Computed values

G₀W₀@r2SCAN, plus r2SCAN's shift by spin-orbit coupling run on NaYTe₄O₁₀ (P4₂/nbc), geometry: r2SCAN finished: calculated energy gap = 5.3 eV
r2SCAN0 run on InSb2S4Cl (C2/m) finished: calculated energy gap = 3.0 eV; vs measured: band gap 1.8 eV (UV-vis diffuse reflectance)
SCAN run on tetragonal TlS (I4/mcm) finished: calculated energy gap = 0.8 eV; vs measured: band gap 0.9 eV
r2SCAN-L run on livingstonite HgSb₄S₈ finished: calculated energy gap = 1.5 eV; vs measured: band gap 1.6 eV (295 K, p-type)
PBEsol with ACBN0's U's run on Zn2In2S5 (R3m), on the r2SCAN+rVV10 structure finished: calculated energy gap = 0.6 eV; vs measured: band gap 2.65 eV (IIIa, 77 K, direct, E perpendicular to c, reflection)
PBE0 run on MgO (Fm-3m), on the r2SCAN structure finished: calculated energy gap = 7.3 eV; vs measured: band gap 7.7 eV (approximate)
G₀W₀@r2SCAN run on α-tin selenide (Pnma), structure relaxed with r2SCAN+rVV10 finished: calculated energy gap = 1.3 eV; vs measured: band gap 0.9 eV (orthorhombic)
HSEsol run on LiH (Fm-3m) finished: calculated energy gap = 3.8 eV